Calculated properties

When shandite-type Pd3Tl2S2 is calculated with DFT (r2SCAN), the resistivity at 300 K (a) is 65 μΩ cm and the resistivity at 300 K (c) is 70 μΩ cm.
We ran PBEsol with spin–orbit coupling on SrIr2In2 (space group I4/mmm) and found that its resistivity at 300 K (a) is 30 μΩ cm and its resistivity at 300 K (c) is 16 μΩ cm.
We ran DFT-PBEsol on orthorhombic Mn3 Pd5 (space group Cmmm) and found that its resistivity at 300 K (a) is 9.2 μΩ cm, its resistivity at 300 K (b) is 8.2 μΩ cm and its resistivity at 300 K (c) is 9.6 μΩ cm.
When tetragonal As4 Nb5 Pd4 (space group I4/m) is calculated with DFT-PBEsol, the resistivity at 300 K (a) is 90 μΩ cm and the resistivity at 300 K (c) is 85 μΩ cm.
When tetragonal Bi1 Mg1 Zr1 (space group P4/nmm) is calculated with DFT (r2SCAN), the resistivity at 300 K (a) is 12 μΩ cm and the resistivity at 300 K (c) is 340 μΩ cm.
We ran DFT-PBEsol on WCo7 (space group P-6m2) and found that its resistivity at 300 K (a) is 29 μΩ cm and its resistivity at 300 K (c) is 23 μΩ cm.
We ran DFT-PBEsol on rhombohedral Fe3 Ga2 (space group R-3m) and found that its resistivity at 300 K (a) is 37 μΩ cm and its resistivity at 300 K (c) is 24 μΩ cm.
When orthorhombic Ba3 Pd2 Zn2 (space group Immm) is calculated with DFT (r2SCAN), the resistivity at 300 K (a) is 46 μΩ cm, the resistivity at 300 K (b) is 53 μΩ cm and the resistivity at 300 K (c) is 83 μΩ cm.
When trigonal palladium ditelluride (space group P-3m1) is calculated with PBEsol with spin–orbit coupling, the resistivity at 300 K (a) is 20 μΩ cm and the resistivity at 300 K (c) is 24 μΩ cm. In experiments on it, the resistivity is 70 μΩ cm (CdI2-type, single crystal, in the basal plane, 300 K, electrical transport) and the resistivity is 60 μΩ cm (CdI2 type, ceramic, 300 K, electrical resistivity).
When SnNbS2 (space group P63/mmc) is calculated with DFT (r2SCAN), the resistivity at 300 K (a) is 26 μΩ cm and the resistivity at 300 K (c) is 78 μΩ cm.
We ran DFT (r2SCAN) on orthorhombic B1 Rh2 (space group Pnma) and found that its resistivity at 300 K (a) is 57 μΩ cm, its resistivity at 300 K (b) is 57 μΩ cm and its resistivity at 300 K (c) is 80 μΩ cm.
We ran DFT (r2SCAN) on tetragonal Cu4 Ge1 (space group I4/m) and found that its resistivity at 300 K (a) is 6.6 μΩ cm and its resistivity at 300 K (c) is 6.8 μΩ cm.